Computed values

When the NaAu₉Zn₃(001) surface in C2/m, no. 12 is calculated with r2SCAN, the adsorption energy of H by r2SCAN is 0.111 eV, the adsorption energy of CO by r2SCAN is -0.41 eV and the adsorption energy of H less that of CO by r2SCAN is 0.52 eV.

We ran r2SCAN on Y3Fe5Al19 in Cmcm (elements: metals) and found that its energy of the cheapest swap of two unlike atoms is 0.62 eV.

We ran G0W0 from r2SCAN (with r2SCAN's spin-orbit coupling added) on Y3GaO6 in Cmc21 and found that its calculated least direct gap by G0W0 with spin-orbit coupling is 6.18 eV and its calculated excess of the least direct gap over the band gap by G0W0 with spin-orbit coupling is 0.15 eV.

We ran r2SCAN+rVV10 on Co₃Ta₄Se₁₂ in P1̄, no. 2 and found that its calculated band gap is 0.1 eV.

When Co₄AlGe₃ in R3, no. 146 is calculated with PBEsol, the bulk modulus is 189 GPa.

When Cs₂AsCl₅ in I4mm, no. 107 is calculated with r2SCAN+rVV10, the shear modulus is 7 GPa and the Young's modulus is 18 GPa.

When rocksalt YBi is calculated with HSE06 with spin-orbit coupling, the calculated band gap is 0.0 eV. When it is measured, the band gap is 0 eV (metallic, no gap).

When interstitial H in Mg3CdTe4 in P-43m is calculated with the study of a defect (r2SCAN+rVV10, against HSE06's band edges), the defect's formation energy in mid-gap, under the growth that favours it is 2.01 eV.

When the (10-11) surface of TiO in P-62m is calculated with r2SCAN, the adsorption energy of H by r2SCAN is -0.949 eV.

We ran r2SCAN on Ag₂HgSnTeSe₃ in Cm, no. 8 and found that its bulk modulus is 44 GPa.

We ran HSEsol on Mg7Cd8BeSe8S8 in Cm and found that its calculated band gap with spin-orbit coupling is 2.18 eV, its density is 4.17 g/cm³ and its energy above competing phases is 85 meV/atom.

We ran r2SCAN, Reuss's bound at 300 K on ScTi3N4 in Cmmm and found that its Reuss bulk modulus at 300 K by r2SCAN is 262.1 GPa.

When AgHg2InS4 in Cm is calculated with the study of doping limits (r2SCAN+rVV10, against HSE06's band edges), the n-type doping limit below the conduction-band bottom is -0.121 eV and the p-type doping limit above the valence-band top is 0.51 eV.

When Ag18Bi5RhSe18 in P1 is calculated with r2SCAN+rVV10, the volume is 23 Å³ per atom.

We ran r2SCAN+D4 on the (11-29) surface of Li2HfI6 in R-3 and found that its surface energy is 0.1 J/m².

We ran r2SCAN on the ScZr₅N₄(112̄) surface in C2/m, no. 12 and found that its work function is 3.1 eV.

We ran r2SCAN on the MgPd₂In₃(100) surface in Cmcm, no. 63 and found that its surface energy is 1.0 J/m².

When the CuAlSnSe₄(101) surface in I4̄, no. 82 is calculated with r2SCAN (remark: may be polar), the surface energy is 0.5 J/m².

When CuAl2-type FeSn₂ is calculated with PBEsol, the density is 8.95 g/cm³, the energy above competing phases is -26 meV/atom and the states at Fermi level is 0.28 per eV per atom.

When CsCl-type YZn (treated as non-magnetic) is calculated with r2SCAN, the density is 5.65 g/cm³, the cohesive energy is 3.18 eV/atom and the states at Fermi level is 0.95 per eV per atom.

We ran r2SCAN+rVV10 on BiSc3S6 in P21/m and found that its density-of-states mass of the electrons is 1.77 mₑ, its density-of-states mass of the holes is 1.46 mₑ, its electrons' least distance to the next band, among the states near their edge is 0.12 eV, its electron mass in the lightest direction is 0.51 mₑ, its electron mass in the heaviest direction is 8.01 mₑ and its distance from the electrons' edge to the other spin's is 0.00 eV.

We ran r2SCAN on calcium ferrite-type MgAl₂O₄ and found that its formation energy is -3.2 eV per atom. Experiment gives MgAl2O4 (spinel, Fd-3m) a formation enthalpy of -2300.3 kJ/mol (298 K).

We ran r2SCAN+rVV10 on TlSc₄S₆ in Cmcm, no. 63 and found that its bulk modulus is 69 GPa.

We ran r2SCAN+rVV10 on the (100) surface of Eu2Zn2P3 in C2/m and found that its surface energy is 0.8 J/m².